First-principles data

| Crystal | Space group | Case | Functional | Volume [Å³/atom] | measured |
|---|---|---|---|---|---|
| SnCd$_{4}$Se$_{4}$Te | R3m, #160 | biaxial ε$_{∥}$ = +0.8%, (0001) plane | PET-MAD-S 1.6 (machine-learned potential) | 24.9 | - |
| lithium tantalate | R$\bar{3}$c, #167 | - | mBEEF | 10.5 | LiTaO3 (R3c): volume = 10.56 Å³/atom (diffraction) |